How well do first-principles methods describe double perovskite Ba2ZnMoO6?

Highest zone-center phonon (calculated without LO-TO splitting). Calculations give 756.8 cm⁻¹ with SevenNet-0 (machine-learned potential), 737.9 cm⁻¹ with PBE, 735.2 cm⁻¹ with MACE-MPA-0 (machine-learned potential), 776.9 cm⁻¹ with PBEsol and 779 cm⁻¹ with r2SCAN. In the lab it is 785 cm⁻¹ (powder, Raman).

Lattice constant a. Calculations give 7.996 Å with LDA, 8.184 Å with PBE, 8.065 Å with PBEsol, 8.117 Å with r2SCAN and 8.1 Å with HSE06. Measurements give 8.103 Å.